Simulation summary

crystal; symmetry; case; method; remark; result; lab value
monoclinic Y4In2O; P2_1/m; under biaxial strain of +1% in the (001) plane; DFT (r2SCAN); -; "distance from Y to its farthest first-shell neighbor 2.218 Å; strain perpendicular to the (001) plane -0.825 %"; -
VMn3Te8; R-3m; -; PBEsol+DMFT; -; "highest long-lived on-site d-electron moment in the paramagnetic (PM) phase 3.123 μB; highest instantaneous on-site magnetic moment of the d electrons 3.350 μB"; -
tetragonal HZO (HfZrO4); P-4m2; under biaxial strain of +1.2% in the (001) plane; rev-vdW-DF2; doubtful; directionally averaged hole effective mass (harmonic mean) 1.432 m_0; -
trigonal barium nitride (Ba3N2); P-3m1; -; DFT (PBEsol); -; heat of formation -0.49 eV atom⁻¹; Ba3N2 (phase not stated): formation enthalpy -376.1 kJ/mol, or -0.77969 eV/atom (298 K)
rhombohedral cadmium sulfide (CdS); R3m; pressure: 4.5 GPa; DFT (PBEsol); -; directionally averaged hole effective mass (harmonic mean) 0.330 m_0; CdS (phase not stated) at ambient pressure: hole mass 0.8 m_e (weighted average)
TiCoPtAl; F-43m; -; DFT (PBEsol); -; "density of states within about 0.2 eV of the Fermi energy 0.807 states/eV per atom; average Fermi velocity 2.258 10⁵ m/s; spin polarisation near the Fermi level -11.90 %; largest local spin magnetic moment μ_spin 1.203 μB"; -
tetragonal CaMoO3; I4/mcm; same cell size and shape as SrMoO3; hybrid DFT (HSE06); -; density of states within about 0.4 eV of the Fermi energy 0.344 states/eV per atom; -
τ-MnAl; P4/mmm; -; hybrid DFT (HSE06); doubtful; bulk elastic modulus 71 GPa; -
tetragonal SrCaCoMoO6; I-4; -; DFT (PBEsol); -; "density of states within about 0.4 eV of the Fermi energy 0.358 states/eV per atom; largest local spin magnetic moment μ_spin 2.556 μB"; -
tetragonal W5Ta; P4/mmm; under biaxial strain of +2% in the (001) plane; SG4; -; "density of states within about 0.2 eV of the Fermi energy 0.380 states/eV per atom; E(ε) − E(0) 19.87 meV/atom; mean in-plane stress (negative in compression) 9.857 GPa"; -
tetragonal silver aluminum selenide (AgAlSe2); P-4m2; under biaxial strain of -3% in the (001) plane; DFT (PBEsol); -; volume 23.5 Å³/atom; unstrained AgAlSe2 (I-42d): volume 23.83 Å³/atom (diffraction)
GaInAs2; Pmc21; -; vdW-DF3-opt2; -; volume 26.0 Å³/atom; -
fluorite TiO2; Fm-3m; -; DFT (PBEsol); -; bulk elastic modulus 270 GPa; TiO2 (rutile, P42/mnm): bulk modulus 215.5 GPa (adiabatic, ultrasonic)
orthorhombic Ca2Co3NiSi4; C222; -; DFT (r2SCAN); doubtful: it includes the strain energy of another functional's geometry; heat of formation -0.58 eV atom⁻¹; -
orthorhombic TiNbRh6In4; Pmmm; -; hybrid DFT (HSE06); -; calculated energy band gap 0.00 eV; -
trigonal NbTi2O6; P-31m; -; DFT (PBEsol); -; net magnetization 0.04 μB/atom; -
monoclinic Mg4S2I3Br; Cm; same cell size and shape as Mg4Se2I3Br; EV93; doubtful; conduction-band effective mass 0.49 m_0; -
monoclinic V7Mo2; C2/m; under biaxial strain of +2.25% in the (100) plane; DFT (r2SCAN); -; "unit-cell edge length a 9.356 Å; cell length b 3.097 Å; c 9.276 Å; density ρ 7.168 g/cm^3; nearest-neighbor distance averaged over all atoms 2.608 Å; shortest Mo–neighbor distance in the first coordination shell 2.595 Å"; -
rhombohedral CrSiS3; R-3; -; r2SCAN+rVV10; not the ground state; conduction-band effective mass 0.68 m_0; -
rhombohedral Mg3Hg4Se2Te5; R3m; +1.6% [0001] uniaxial strain; BEEF-vdW; -; volume 34.7 Å³/atom; -
rhombohedral InBN2; R3m; -; DSH; -; calculated energy band gap 2.08 eV; -
trigonal ZrPt2S4Se2; P3m1; -; r2SCAN+rVV10; -; "threshold energy for strong absorption (10 per micrometer) 1.495 eV; R(589 nm) 50.19 %; refractive index at 589 nm 4.212; imaginary refractive index (589 nm) 2.581; refractive index at 193 nm 2.121; imaginary refractive index (193 nm) 1.686"; -
orthorhombic Ru3Co2Rh3; Pmm2; -; BEEF-vdW; doubtful; volume 13.4 Å³/atom; -
SeO2; P42/mbc; -3.6% uniaxial strain along [100], other dimensions held; GW (G0W0@r2SCAN); -; "threshold energy for strong absorption (10 per micrometer) 5.693 eV; R(589 nm) 11.34 %; refractive index at 589 nm 2.015; imaginary refractive index (589 nm) 0.000; refractive index at 193 nm 2.909; imaginary refractive index (193 nm) 0.823"; unstrained SeO2 (P42/mbc): refractive index 1.76 (at 589 nm)